DFT results

Crystal & Symmetry & System & measured & Theory & Remark & Result \\
\hline
NiAs-type CrSb & - & no spin & CrSb (P63/mmc): band gap = 0 eV (a metal, no gap) & PW91 & - & computed bandgap 0.00 eV \\
LaZn & Pm$\bar{3}$m, no. 221 & - & volume = 26.37 Å³/atom (diffraction) & vdW-DF & - & average volume per atom 27.5 A^3/atom \\
wurtzite AlSb & - & +2.4% biaxial strain in the (0001) plane, other dimensions held & unstrained AlSb (F-43m): highest zone-centre phonon = 319 cm⁻¹ (infrared reststrahlen reflectivity) & PBE & without LO-TO splitting & highest optical phonon frequency at Γ 298 cm-1 \\
3C-SiC & F$\bar{4}$3m, no. 216 & - & - & non-SCC DFTB (tight binding) & - & relative energy E$_{rel}$ (reference: R3m structure) -5.72 meV atom⁻¹ \\
MgSnZn2O4 & Cm & +4.5% uniaxial strain along [001], other dimensions held & - & rev-vdW-DF2 & - & CBM effective mass 0.24 mₑ \\
ZnSiN2 & P3m1 & +2.25% biaxial strain in the (0001) plane & - & PBEsol & - & computed bandgap 0.56 eV \\
Sc$_3$AlO$_6$ & Cm, no. 8 & on the lattice of Ga3AlO6 & - & PBE & - & reciprocal of the direction-averaged inverse hole effective mass 1.892 mₑ \\
MoRh & R-3m & - & - & PBE & - & D$_{calc}$ 11.11 g cm⁻³; ⟨d$_{NN}$⟩ 2.754 Å; cell parameter a 2.754 Å; cell parameter along the c axis 13.58 Å; mean distance between the rhodium site and the 12 closest atoms 2.760 Å \\
Mo$_2$TiN$_3$ & P2/m, no. 10 & - & - & PBE & - & computed bandgap 0.00 eV \\
Zr2TlC & P63/mmc & -1.5% biaxial strain in the (11-20) plane & - & PET-OMAD-S (machine-learned potential) & - & strain energy 6.516 meV atom⁻¹; mean in-plane normal stress in the tension-positive convention -3.919 GPa \\
Zr$_5$Al$_2$C$_3$ & R$\bar{3}$m, no. 166 & -0.5% biaxial strain in the (0001) plane & - & LDA & - & DOS near E$_F$ (about ±0.2 eV) 0.287 states/eV per atom \\
ordered W$_{0.5}$Mo$_{0.5}$SSe & Pm, no. 6 & - & - & GFN1-xTB (tight binding) & - & lowest zone-centre optic mode frequency (negative when imaginary) 102.7 cm-1 \\
La2Zr2O7 & Fd-3m & +1.5% uniaxial strain along [001] & unstrained La2Zr2O7 (Fd-3m): volume = 14.35 Å³/atom (diffraction) & r²SCAN & - & average volume per atom 14.5 A^3/atom \\
Na$_3$SbSeS$_3$ & R3m, no. 160 & -0.75% biaxial strain in the (0001) plane & - & MACE-MPA-0 (machine-learned potential) & - & average volume per atom 25.0 A^3/atom \\
Fe$_5$Co$_2$Pt$_2$Ni & P4/mmm, no. 123 & - & - & SevenNet-l3i5 (machine-learned potential) & doubtful: it relaxed to a cell whose proportions differ from the given one's by over 8% & lowest zone-centre optic mode frequency (negative when imaginary) 35.70 cm-1 \\
CdN$_2$ & I4/mmm, no. 139 & - & - & r²SCAN & - & lowest zone-centre optic mode frequency (negative when imaginary) -55.83 cm-1 \\
δ′-NbN & P6$_3$/mmc, no. 194 & at 5 GPa & - & r²SCAN & - & DOS near E$_F$ (about ±0.2 eV) 0.179 states/eV per atom; ⟨v$_F$⟩ 4.485 10⁵ m/s \\
Cu$_2$MnTiTe$_4$ & I$\bar{4}$2m, no. 121 & at 4 GPa & - & PBEsol & - & average volume per atom 25.4 A^3/atom \\
NiCu3Al4 & Pmmm & +2.4% uniaxial strain along [100] & - & PBEsol & - & maximum distance from Al to its first-shell neighbors 2.965 Å; mean transverse normal strain -1.064 % \\
TaWS$_2$Se$_2$ & - & freestanding sheet, +1.6% uniaxial strain in its plane, at right angles to a shortest lattice vector & - & r²SCAN & - & DOS near E$_F$ (about ±0.2 eV) 0.387 states/eV per atom; strain energy 2.716 meV atom⁻¹; uniaxial membrane stress (negative in compression) 1.808 N/m \\
Cs4ZnCl6 & Im-3m & - & - & PBE & - & bulk modulus B$_0$ 10 GPa \\
Zn3SSe2 & P3m1 & - & - & LDA & doubtful: it includes the strain energy of another functional's geometry & ΔH$_f$ -0.73 eV per atom \\
B$_2$Te$_5$ & I4/m, no. 87 & - & - & rev-vdW-DF2 & - & Debye temperature (elastic) 228.9 K \\
ordered In$_{0.5}$Ga$_{0.5}$Se$_{0.5}$Te$_{0.5}$ & R3m, no. 160 & +2.4% biaxial strain in the (0001) plane, other dimensions held & - & HSE06@PBE & doubtful: the gap is so narrow that the bands may be crossed or inverted & computed E$_g$^dir 0.154 eV \\
CrCl$_6$ & Im$\bar{3}$m, no. 229 & on the lattice of MoCl6 & - & rev-vdW-DF2 & doubtful: the smearing may have much effect on the result & net magnetization 0.01 Bohr magnetons per atom \\
InGa$_2$N$_3$ & P3m1, no. 156 & +3% biaxial strain in the (0001) plane & - & PBEsol & - & out-of-plane strain ε$_⊥$ for the (0001) orientation -1.673 % \\
K$_2$SiO$_3$ & C2/c, no. 15 & - & K2SiO3 (P21/c): volume = 16.80 Å³/atom (diffraction) & PBE & - & average volume per atom 18.8 A^3/atom \\
ordered ZnS$_{0.5}$Se$_{0.5}$ & P4/mmm, no. 123 & - & - & LDA & - & DOS near E$_F$ (about ±0.2 eV) 0.243 states/eV per atom; modulus of rigidity (Hill average) 46.79 GPa; VRH-averaged elastic modulus E 121.1 GPa; elastic stiffness constant C$_{11}$ 157.4 GPa; elastic stiffness constant C$_{12}$ 69.90 GPa; elastic stiffness constant C$_{13}$ 67.93 GPa \\
TaPt$_2$S$_4$Se$_2$ & P$\bar{3}$m1, no. 164 & - & - & PBE+D3(BJ) & - & average volume per atom 19.1 A^3/atom \\
CrCl$_3$ & - & freestanding sheet, +1.5% biaxial strain in its plane & - & PBEsol & - & net magnetization 0.75 Bohr magnetons per atom \\
Hg$_2$ZnTe$_3$ & C2, no. 5 & +2% biaxial strain in the (001) plane, other dimensions held & - & PBE0@PBE & - & computed E$_g$^dir 1.981 eV \\
Co$_2$PtPd$_2$Ni$_3$ & Pmm2, no. 25 & - & - & PBE & - & DOS near E$_F$ (about ±0.2 eV) 1.418 states/eV per atom; spin polarization ratio near the Fermi energy -77.02 %; maximum atom-resolved spin moment 1.913 μ_B \\